Calculated properties

compound & space group & case & method & remark & result & experimental value \\
\hline
Mn3CdO4 & Pmmm & - & HSE06 & not the ground state & largest local magnetic moment (spin contribution) 4.598 μ_B & - \\
LiCrO2 & C2/m & -1.5% biaxial strain in the (001) plane & PBEsol & - & largest local magnetic moment (spin contribution) 2.564 μ_B; ΔE vs. the undeformed cell 4.439 meV/atom; average in-plane normal stress (+ tensile, − compressive) -5.198 GPa & unstrained LiCrO2 (R-3m): ordered moment 2.68 μB (for Cr, give or take 0.13) \\
BaCaMnO4 & I4mm & +1.5% uniaxial strain along [001] & HSE06 & - & largest local magnetic moment (spin contribution) 2.703 μ_B & - \\
LiFeBr2I2 & C2 & (001) plane strained biaxially by -1.5% & rSCAN & - & largest local magnetic moment (spin contribution) 3.714 μ_B & - \\
Sr2IrO4 & P4/mmm & - & HSE06 & doubtful: differences from other cells or methods may come from unequal k-meshes, smearings or other settings & largest local magnetic moment (spin contribution) 1.284 μ_B & Sr2IrO4 (I41/acd): ordered moment 0.208 μB (for Ir, at 4 K, by neutron diffraction, on a single crystal) \\
CdCoAl4O8 & F-43m & lattice fixed to that of CoCuAl4O8 & PBEsol & - & largest local magnetic moment (spin contribution) 2.408 μ_B & - \\
BaSrFe2O6 & P4/mmm & parallel spin alignment & SCAN+rVV10 & - & largest local magnetic moment (spin contribution) 3.396 μ_B & - \\
NaCrSe2 & P-3m1 & under 4.5 GPa pressure & LDA & - & largest local magnetic moment (spin contribution) 3.205 μ_B & NaCrSe2 (R-3m) at ambient pressure: ordered moment 2.36 μB (for Cr, powder neutron diffraction) \\